First-principles data

At the PBE+D3(BJ) level, trigonal Bi<sub>2</sub>TeSe (P3m1) shows a modulus of rigidity (Hill average) of 24.19 GPa, a Young's modulus (Voigt–Reuss–Hill average) of 60.71 GPa, an elastic stiffness coefficient c<sub>11</sub> of 82.13 GPa, an elastic stiffness coefficient c<sub>12</sub> of 22.55 GPa, an elastic stiffness coefficient c<sub>13</sub> of 29.56 GPa and an elastic stiffness coefficient c<sub>33</sub> of 50.53 GPa.

At the DFT-PBEsol level, tetragonal PdCu<sub>2</sub>O<sub>4</sub> (I4<sub>1</sub>/a) (on the lattice of NiCu2O4) shows an average nearest-neighbor distance of 1.850 Å and a mean distance between the palladium site and the 4 closest atoms of 1.964 Å.

According to PBE+D3(BJ), rhombohedral indium(II) selenide has a modulus of rigidity (Hill average) of 14.89 GPa, a Young's modulus (Voigt–Reuss–Hill average) of 37.73 GPa, an elastic stiffness coefficient c<sub>11</sub> of 64.12 GPa, an elastic stiffness coefficient c<sub>12</sub> of 20.51 GPa and an elastic stiffness coefficient c<sub>13</sub> of 13.36 GPa.

At the GLLB-SC level, Cd3Zn3STe5 (Cm) shows a m<sub>e</sub>* of 0.11 m_e.

At the rev-vdW-DF2 level, trigonal GePbCSn (P3m1) shows an atomic volume of 23.1 Å^3/atom.

At the PET-OMat-S (machine-learned potential) level, YFeO3 (Pm-3m) (remark: without LO-TO splitting) shows a highest phonon wavenumber at q = 0 (without LO–TO splitting) of 693 cm⁻¹.

At the DFT (LDA) level, orthorhombic MgSiN2 (Pna21) shows a lattice parameter a of 5.246 Å, a lattice constant b of 6.421 Å, a c-axis lattice parameter of 4.960 Å, a ρ of 3.197 g/cm3 and an average nearest-neighbor distance of 1.816 Å. In the lab, it shows a = 5.271, b = 6.469, c = 4.984 Å (10 K, time-of-flight neutron powder diffraction, on the paper's own axes) and a density of 3.12 g/cm³ (X-ray density, X-ray powder diffraction).

According to PET-OMat-S (machine-learned potential), tetragonal PdNi<sub>3</sub>Al<sub>4</sub> (P4/mmm) has a formation energy from the elements of -0.70 eV per atom.

According to DFT-PBE, a 2D sheet of Hf<sub>3</sub>S<sub>4</sub>Se<sub>2</sub> (+1% uniaxial strain in its plane, at right angles to a shortest lattice vector) has an ionization energy of 5.95 eV.

According to DFT-r2SCAN, C$_2$GaV (P6$_3$mc) (remark: doubtful: it includes the strain energy of another functional's geometry) has a formation energy from the elements of 0.28 eV per atom.

According to MACE-MPA-0 (machine-learned potential), tetragonal magnesium dioxide (I4<sub>1</sub>/amd) has an atomic volume of 13.9 Å^3/atom.

At the r²SCAN+rVV10 level, orthorhombic Mo<sub>3</sub>WTe<sub>8</sub> (Imm2) (-1% biaxial strain in the (010) plane) shows a reciprocal of the direction-averaged inverse hole effective mass of 0.649 m_e, an energy difference ΔE with respect to the unstrained lattice of 2.682 meV atom⁻¹ and a mean in-plane stress σ<sub>∥</sub> (positive = tensile) of -1.604 GPa.

At the vdW-DF level, InGaNAs (R3m) shows an atomic volume of 21.5 Å^3/atom.

According to PBE0, orthorhombic silicon(IV) oxide (Pna2<sub>1</sub>) has a calculated E<sub>g</sub> (direct) of 8.186 eV. Measurements on SiO2 (P42/mnm) find an optical gap of 8.75 eV (single crystal, 290 K, optical absorption threshold).

According to DFT-PBEsol, tetragonal Ba<sub>2</sub>ZrHfO<sub>6</sub> (P4/mmm) has an atomic volume of 14.4 Å^3/atom.

According to DFT-r2SCAN, BaSrHfTiO6 (Pmmm) (-1% biaxial strain in the (100) plane) has a m<sub>e</sub>* of 0.70 m_e.

At the PBE+U level, orthorhombic RbFeGaF<sub>6</sub> (Imma) shows a largest atomic spin magnetic moment of 3.780 μ_B.

At the PET-MAD-S 1.6 (machine-learned potential) level, trigonal InGaSbAs (P3m1) shows an elastic stiffness coefficient c<sub>44</sub> of 23.64 GPa, an isotropic Poisson ratio (VRH) of 0.269, a hardness (Vickers, empirical estimate) of 4.341 GPa, a polycrystalline P-wave velocity of 4.059 km s⁻¹, a shear sound speed (polycrystalline) of 2.282 km s⁻¹ and a θ<sub>D</sub>^el of 247.0 K.

At the BLYP level, IrPtGeSi (Pm) (+3% biaxial strain in the (001) plane, other dimensions held) shows an electronic density of states near the Fermi level (within about 0.2 eV) of 0.192 states/eV per atom.

According to DFT-PBEsol, orthorhombic BAl<sub>2</sub>P<sub>2</sub>As (Imm2) has a formation energy from the elements of -0.24 eV per atom.

According to r²SCANh, Cd2Zn2S3Se (R3m) has a calculated energy band gap of 1.52 eV.

According to GW (G₀W₀@PBE), ReO3-type tungstia has a calculated energy band gap of 0.89 eV. As measured, WO3 (phase not stated) has a band gap of 2.8 eV (orthorhombic).

According to DFT (LDA), hcp nickel has an electronic density of states near the Fermi level (within about 0.2 eV) of 1.898 states/eV per atom, a spin polarisation near the Fermi level of -82.41 %, a largest atomic spin magnetic moment of 0.658 μ_B and a ΔE vs. FCC of 28.16 meV atom⁻¹. Experimentally, Ni (Fm-3m) has an ordered moment of 0.62 μB (for Ni, neutron scattering).

According to DFT (LDA), a 2D sheet of cerium tritelluride (+1% biaxial strain in its plane) has a work function of 4.91 eV.